PdNiCu₂ in R3̄m, (112̄0) face, 6.5 Å thick layer
functional: HSEsol
remark: doubtful: it includes the strain energy of another functional's geometry
surface energy: 1.69 J m⁻²

Sr2In2Al in C2/m, neutral Al interstitial, 30-atom cell, from the pure elements
functional: hybrid DFT (HSE06)
remark: doubtful: it includes the strain energy of another functional's geometry
E_form: 0.96 eV

BiSbSe₂Te in P2₁/m
functional: r²SCAN+D3(BJ)
theoretical energy gap: 0.70 eV
experiment: BiSbSe2Te (alloy, R-3m): band gap = 0.26 eV (5 K, onset of infrared transmittance)

CaSn₂ in R3̄m
functional: DFT (PBEsol)
elastic stiffness constant C13: 23.41 GPa
elastic stiffness constant C33: 75.55 GPa
elastic stiffness constant C44: 30.56 GPa
ν (Hill average): 0.231
polycrystalline longitudinal sound velocity: 3.906 km/s
vt (polycrystal): 2.312 km/s